Computed values

Co₃LuB₂ (P6/mmm) by revPBE -> longitudinal speed of sound 6.26 km/s, transverse speed of sound 3.64 km/s, Debye temperature 542 K [experimental value: Debye temperature 476 K (calorimetric, specific heat)]
Rh₂GdSi₂ (I4/mmm) by optB86b-vdW -> longitudinal speed of sound 5.75 km/s, transverse speed of sound 3.30 km/s, Debye temperature 428 K
GdMnO3 (Pnma) by LAK -> longitudinal speed of sound 5.95 km/s, transverse speed of sound 3.20 km/s, Debye temperature 462 K [experimental value: Debye temperature 474 K (calorimetric, approximate, from low-temperature specific heat)]
rock-salt europium monotelluride by BEEF-vdW -> longitudinal speed of sound 3.03 km/s, transverse speed of sound 1.86 km/s, Debye temperature 180 K [experimental value: Debye temperature 140 K (calorimetric, specific heat)]
EuIr2Si2 (I4/mmm) by vdW-DF2 -> longitudinal speed of sound 4.35 km/s, transverse speed of sound 2.64 km/s, Debye temperature 325 K [experimental value: Debye temperature 270 K (single crystal, calorimetric, low-temperature specific heat)]
LaTi2Al20 (Fd-3m) by revTPSS -> longitudinal speed of sound 7.44 km/s, transverse speed of sound 4.52 km/s, Debye temperature 577 K
antifluorite dimagnesium plumbide by DFT (LDA) -> longitudinal speed of sound 3.79 km/s, transverse speed of sound 2.24 km/s, Debye temperature 250 K [experimental value: Debye temperature 274 K]
hexagonal InSc₃ (P6₃/mmc) by MS2 -> longitudinal speed of sound 5.30 km/s, transverse speed of sound 3.13 km/s, Debye temperature 363 K [experimental value: Debye temperature 343 K (from elastic constants, sound velocity)]
rock-salt sodium iodide by revPBE -> longitudinal speed of sound 2.56 km/s, transverse speed of sound 1.46 km/s, Debye temperature 145 K [experimental value: longitudinal speed of sound 2.731 km/s (NaCl structure, polycrystal, derived from elastic constants and density, VRH average), transverse speed of sound 1.518 km/s (NaCl structure, polycrystal, derived from elastic constants and density, VRH average), Debye temperature 164 K (rocksalt, calorimetric, low-temperature limit)]
tetragonal thallium monoselenide by MS2 -> longitudinal speed of sound 2.32 km/s, transverse speed of sound 1.27 km/s, Debye temperature 137 K [experimental value: Debye temperature 180 K (tetragonal)]
CoSb3 (Im-3) by MS2 -> longitudinal speed of sound 4.83 km/s, transverse speed of sound 2.90 km/s, Debye temperature 335 K [experimental value: longitudinal speed of sound 4.65 km/s (skutterudite, 298 K, 95% dense), transverse speed of sound 2788 m/s (skutterudite, 298 K), Debye temperature 307 K (skutterudite, 298 K, from elastic constants, 99.5% dense)]
chromium aluminium carbide MAX phase (P6₃/mmc) by DFT (LDA) -> longitudinal speed of sound 8.59 km/s, transverse speed of sound 5.19 km/s, Debye temperature 779 K [experimental value: longitudinal speed of sound 7.215 km/s (polycrystal, ultrasonic speeds of sound), transverse speed of sound 4770 m/s (211 MAX phase), Debye temperature 648 K (211 MAX phase, calorimetric)]
dimagnesium silicide (Fm3̄m) by DFT (r2SCAN) -> longitudinal speed of sound 7.95 km/s, transverse speed of sound 5.06 km/s, Debye temperature 598 K [experimental value: Debye temperature 578 K (from elastic constants, from measured elastic constants)]
yttrium nickel borocarbide (I4/mmm) by revTPSS -> longitudinal speed of sound 6.99 km/s, transverse speed of sound 3.59 km/s, Debye temperature 539 K [experimental value: Debye temperature 525 K (300 K, from elastic constants, RVS)]
D88 Zr₅Si₃ by LAK -> longitudinal speed of sound 6.67 km/s, transverse speed of sound 4.00 km/s, Debye temperature 487 K [experimental value: Debye temperature 434 K (calorimetric, low-temperature specific heat)]
A15 V3Ir (Pm-3n) by revPBE+D3 -> longitudinal speed of sound 6.43 km/s, transverse speed of sound 3.58 km/s, Debye temperature 502 K [experimental value: Debye temperature 445 K (calorimetric, specific heat)]
tetragonal rutile tin(IV) oxide by r2SCAN+D3 -> longitudinal speed of sound 7.03 km/s, transverse speed of sound 3.78 km/s, Debye temperature 534 K [experimental value: longitudinal speed of sound 6.91 km/s (rutile, polycrystal), transverse speed of sound 3.75 km/s (polycrystal, ultrasonic), Debye temperature 570 K]
orthorhombic I (Cmce) by SCAN -> longitudinal speed of sound 2.01 km/s, transverse speed of sound 1.19 km/s, Debye temperature 98.0 K [experimental value: Debye temperature 106 K (calorimetric, fitted to heat capacity curve)]
LaAu2Ge2 (I4/mmm) by PBE+D3 -> longitudinal speed of sound 3.72 km/s, transverse speed of sound 1.88 km/s, Debye temperature 228 K
marcasite-type ruthenium diantimonide by rVV10 -> longitudinal speed of sound 4.90 km/s, transverse speed of sound 2.93 km/s, Debye temperature 337 K [experimental value: Debye temperature 359 K (single crystal, calorimetric, specific heat)]
rhombohedral Sb (R-3m) by revPBE+D3 -> longitudinal speed of sound 3.75 km/s, transverse speed of sound 2.26 km/s, Debye temperature 226 K [experimental value: longitudinal speed of sound 3140 m/s (rhombohedral, 293 K), transverse speed of sound 1.73 km/s (293 K), Debye temperature 200 K (rhombohedral, 298 K, calorimetric)]
chalcopyrite zinc tin diarsenide by DFT (LDA) -> longitudinal speed of sound 4.43 km/s, transverse speed of sound 2.46 km/s, Debye temperature 279 K [experimental value: transverse speed of sound 2.49 km/s, Debye temperature 271 K (chalcopyrite)]
zinc-blende GaP (F-43m) by vdW-DF2 -> longitudinal speed of sound 5.73 km/s, transverse speed of sound 3.51 km/s, Debye temperature 407 K [experimental value: longitudinal speed of sound 6.32 km/s (298 K), transverse speed of sound 3.75 km/s, Debye temperature 446 K (sphalerite)]
calcium magnesium silicide (Pnma) by SCAN -> longitudinal speed of sound 7.11 km/s, transverse speed of sound 4.46 km/s, Debye temperature 516 K
alpha-dilanthanum trisulfide by revPBE -> longitudinal speed of sound 4.62 km/s, transverse speed of sound 2.46 km/s, Debye temperature 276 K [experimental value: Debye temperature 317 K (α)]
chalcopyrite CdSnP2 (I-42d) by MS2 -> longitudinal speed of sound 4.64 km/s, transverse speed of sound 2.48 km/s, Debye temperature 277 K [experimental value: Debye temperature 264 K (chalcopyrite)]
A15 AuNb₃ by PBE+D3 -> longitudinal speed of sound 5.07 km/s, transverse speed of sound 2.48 km/s, Debye temperature 312 K [experimental value: Debye temperature 253 K (by calorimetry)]
LaCoGe3 (I4mm) by r2SCAN+D4 -> longitudinal speed of sound 5.00 km/s, transverse speed of sound 2.86 km/s, Debye temperature 358 K
Au₃Ba₄Ge₂₀ (Pm3̄n) by PBE+D3 -> longitudinal speed of sound 3.76 km/s, transverse speed of sound 1.92 km/s, Debye temperature 222 K [experimental value: Debye temperature 249 K (type-I clathrate, calorimetric, heat capacity)]
Co3Sn2S2 (R-3m) by DFT-PBE -> longitudinal speed of sound 4.97 km/s, transverse speed of sound 2.81 km/s, Debye temperature 369 K
Na₃Si₁₇ (Fd3̄m) by vdW-DF3-opt2 -> longitudinal speed of sound 7.74 km/s, transverse speed of sound 4.44 km/s, Debye temperature 541 K [experimental value: Debye temperature 575 K (type-II clathrate, calorimetric, heat capacity)]
griceite (lithium fluoride) by r2SCAN+D3 -> longitudinal speed of sound 7.70 km/s, transverse speed of sound 4.73 km/s, Debye temperature 784 K [experimental value: longitudinal speed of sound 7.2 km/s (298 K), transverse speed of sound 4.29 km/s (298 K), Debye temperature 730 K]